DFT results

Ga$_3$Al$_2$P$_2$As$_3$ in #5
functional: r2SCAN
lattice constant a: 12.49 angstrom
b: 5.588 angstrom
cell parameter along the c axis: 8.830 angstrom

Rb$_2$KCu$_3$As$_2$ in #166
functional: r2SCAN
lattice constant a: 5.981 angstrom
cell parameter along the c axis: 20.63 angstrom

MgFePd$_6$ in #123, substitutional silver impurity at the magnesium site, 1 out of 4
functional: PBEsol
lattice constant a: 3.869 angstrom
cell parameter along the c axis: 7.714 angstrom
doped-site bond distance d$_{avg}$, averaged over the 12 nearest neighbours: 2.777 angstrom
ΔV$_{atom}$/V$_{atom}$: 0.124 %

MgIn$_2$HfO$_6$ in #146, substitutional gallium impurity at the indium site (site 1 of 2), 1 out of 8
functional: r2SCAN
lattice constant a: 5.357 angstrom
cell parameter along the c axis: 14.38 angstrom
doped-site bond distance d$_{avg}$, averaged over the 6 nearest neighbours: 2.072 angstrom
ΔV$_{atom}$/V$_{atom}$: -1.419 %

Ga$_2$Te$_5$ in #87
functional: r2SCAN
lattice constant a: 8.148 angstrom
cell parameter along the c axis: 6.917 angstrom
experimental value: a = 7.913, c = 6.848 Å (X-ray diffraction)

SrRuO3 in I4/mcm, Cr substituting for Ru, 1 in 8
functional: r2SCAN
lattice constant a: 5.515 angstrom
cell parameter along the c axis: 7.938 angstrom
doped-site bond distance d$_{avg}$, averaged over the 6 nearest neighbours: 1.983 angstrom
ΔV$_{atom}$/V$_{atom}$: -0.490 %

YTl$_2$BiS$_4$ in #10, substitutional tin impurity at the bismuth site, 1 out of 4
functional: r2SCAN
lattice constant a: 7.049 angstrom
b: 4.042 angstrom
cell parameter along the c axis: 7.807 angstrom
doped-site bond distance d$_{avg}$, averaged over the 6 nearest neighbours: 2.737 angstrom
ΔV$_{atom}$/V$_{atom}$: -0.995 %

InGaS$_3$ in #169, substitutional hafnium impurity at the indium site, 1 out of 6
functional: r2SCAN
lattice constant a: 6.787 angstrom
cell parameter along the c axis: 18.09 angstrom
doped-site bond distance d$_{avg}$, averaged over the 5 nearest neighbours: 2.516 angstrom
ΔV$_{atom}$/V$_{atom}$: 0.846 %

Ge$_7$SSe$_2$Te$_4$ in #8, substitutional arsenic impurity at the tellurium site (site 2 of 4), 1 out of 12
functional: r2SCAN
lattice constant a: 7.849 angstrom
b: 4.001 angstrom
cell parameter along the c axis: 23.24 angstrom
doped-site bond distance d$_{avg}$, averaged over the 6 nearest neighbours: 2.861 angstrom
ΔV$_{atom}$/V$_{atom}$: -0.404 %

A15 Nb3Pt in Pm-3n, Si substituting for Pt, 1 in 8
functional: r2SCAN
lattice constant a: 5.163 angstrom
doped-site bond distance d$_{avg}$, averaged over the 12 nearest neighbours: 2.824 angstrom
ΔV$_{atom}$/V$_{atom}$: -0.480 %

In$_2$Al$_4$N$_5$As in #156, substitutional erbium impurity at the indium site (site 2 of 2), 1 out of 8
functional: PBEsol
lattice constant a: 3.351 angstrom
cell parameter along the c axis: 17.08 angstrom
doped-site bond distance d$_{avg}$, averaged over the 4 nearest neighbours: 2.189 angstrom
ΔV$_{atom}$/V$_{atom}$: 0.359 %

cinnabar (HgS) in #154, substitutional tellurium impurity at the sulfur site, 1 out of 12
functional: r2SCAN+D3(BJ)
remark: doubtful: two programs disagree under rev-vdW-DF2
lattice constant a: 4.238 angstrom

Ti$_2$SnN in #160
functional: r2SCAN
lattice constant a: 3.093 angstrom
cell parameter along the c axis: 20.69 angstrom
volumetric mass density: 6.642 g/cm³
avg. NN distance r$_{NN}$: 2.310 angstrom
closest atom–atom distance: 2.103 angstrom

CaMg$_5$Pt$_6$ in #65, substitutional lead impurity at the magnesium site (site 2 of 3), 1 out of 15
functional: r2SCAN
lattice constant a: 4.263 angstrom
b: 12.80 angstrom
cell parameter along the c axis: 7.255 angstrom
doped-site bond distance d$_{avg}$, averaged over the 12 nearest neighbours: 2.948 angstrom
ΔV$_{atom}$/V$_{atom}$: 1.383 %

WMo$_3$Se$_8$ in #187, substitutional chlorine impurity at the selenium site (site 2 of 4), 12.5% Cl-doped
functional: r2SCAN+D3(BJ)
lattice constant a: 3.293 angstrom
cell parameter along the c axis: 26.08 angstrom
doped-site bond distance d$_{avg}$, averaged over the 3 nearest neighbours: 2.578 angstrom
ΔV$_{atom}$/V$_{atom}$: -0.374 %

MgZrO3 in R-3, Li substituting for Mg, 1 in 8
functional: r2SCAN
lattice constant a: 5.347 angstrom
cell parameter along the c axis: 14.11 angstrom
doped-site bond distance d$_{avg}$, averaged over the 6 nearest neighbours: 2.229 angstrom
ΔV$_{atom}$/V$_{atom}$: 0.342 %

RbBaRhF6 in F-43m
functional: HSE06
lattice constant a: 8.345 angstrom

Be3HgZn2Te6 in P3m1, P substituting for Te (next to 3 Be and 1 Zn), 1 in 18
functional: r2SCAN
lattice constant a: 4.135 angstrom
cell parameter along the c axis: 21.02 angstrom
doped-site bond distance d$_{avg}$, averaged over the 4 nearest neighbours: 2.224 angstrom
ΔV$_{atom}$/V$_{atom}$: -2.502 %

Li2RaSnSe4 in I-42m
functional: HSE06
lattice constant a: 7.155 angstrom
cell parameter along the c axis: 8.795 angstrom
volumetric mass density: 4.974 g/cm³
avg. NN distance r$_{NN}$: 2.668 angstrom
closest atom–atom distance: 2.526 angstrom

Sc$_2$RuCo in #123, substitutional palladium impurity at the cobalt site, 1 out of 8
functional: r2SCAN
lattice constant a: 3.169 angstrom
cell parameter along the c axis: 6.287 angstrom
doped-site bond distance d$_{avg}$, averaged over the 8 nearest neighbours: 2.782 angstrom
ΔV$_{atom}$/V$_{atom}$: 1.128 %

Mg14YMn in P-6m2, Cd substituting for Mg (next to 12 Mg), 1 in 42
functional: PBEsol
lattice constant a: 6.399 angstrom
cell parameter along the c axis: 10.11 angstrom
doped-site bond distance d$_{avg}$, averaged over the 12 nearest neighbours: 3.151 angstrom
ΔV$_{atom}$/V$_{atom}$: -0.366 %

TaFeGe in P-62m
functional: r2SCAN
remark: doubtful: the cells may be in different spin or electronic states, so their differences needn't come from the stated change
lattice constant a: 6.197 angstrom
cell parameter along the c axis: 3.749 angstrom

Co$_3$TeO$_6$ in #146
functional: PBEsol
remark: not the ground state
lattice constant a: 5.120 angstrom
cell parameter along the c axis: 13.83 angstrom
experimental value: a = 5.187, c = 13.802 Å (300 K, neutron powder diffraction)

RuIr$_3$ in #166
functional: r2SCAN
lattice constant a: 2.712 angstrom
cell parameter along the c axis: 26.60 angstrom
volumetric mass density: 19.93 g/cm³
avg. NN distance r$_{NN}$: 2.690 angstrom
closest atom–atom distance: 2.683 angstrom

Ti$_3$CuPt$_2$ in #123
functional: r2SCAN
lattice constant a: 2.812 angstrom
cell parameter along the c axis: 11.31 angstrom
volumetric mass density: 11.10 g/cm³
avg. NN distance r$_{NN}$: 2.724 angstrom
average bond length from Cu to its 12 closest atoms: 2.723 angstrom

AgIn2AsS2 in I-4m2
functional: r2SCAN
lattice constant a: 4.169 angstrom
cell parameter along the c axis: 17.87 angstrom

Cd$_2$SnSi$_2$O$_8$ in #12, substitutional sulfur impurity at the oxygen site (site 2 of 4), 1 out of 16
functional: r2SCAN
lattice constant a: 13.20 angstrom
b: 3.105 angstrom
cell parameter along the c axis: 10.29 angstrom
⟨d$_{NN}$⟩ at the dopant site: 2.078 angstrom
ΔV$_{atom}$/V$_{atom}$: 2.092 %

Hf$_4$NiGe in #97
functional: r2SCAN
lattice constant a: 6.471 angstrom
cell parameter along the c axis: 5.327 angstrom

Nb$_2$IrAl$_3$ in #194
functional: r2SCAN
lattice constant a: 5.175 angstrom
cell parameter along the c axis: 7.981 angstrom
volumetric mass density: 8.234 g/cm³
avg. NN distance r$_{NN}$: 2.612 angstrom
average bond length from Ir to its 6 closest atoms: 2.507 angstrom

GeSi2 in Pm, Sb substituting for Si (site 4 of 8), 1 in 16
functional: r2SCAN
lattice constant a: 6.812 angstrom
b: 3.933 angstrom
cell parameter along the c axis: 9.571 angstrom
doped-site bond distance d$_{avg}$, averaged over the 4 nearest neighbours: 2.588 angstrom
ΔV$_{atom}$/V$_{atom}$: 2.111 %

In$_2$GaAs$_2$Sb in #164, substitutional germanium impurity at the gallium site, 1 out of 4
functional: r2SCAN
lattice constant a: 3.967 angstrom
cell parameter along the c axis: 10.28 angstrom
doped-site bond distance d$_{avg}$, averaged over the 6 nearest neighbours: 2.740 angstrom
ΔV$_{atom}$/V$_{atom}$: 0.222 %

ZrPd$_2$Sb in #194, substitutional arsenic impurity at the antimony site, 1 out of 8
functional: r2SCAN
lattice constant a: 4.428 angstrom
cell parameter along the c axis: 8.725 angstrom
doped-site bond distance d$_{avg}$, averaged over the 6 nearest neighbours: 2.609 angstrom
ΔV$_{atom}$/V$_{atom}$: -0.914 %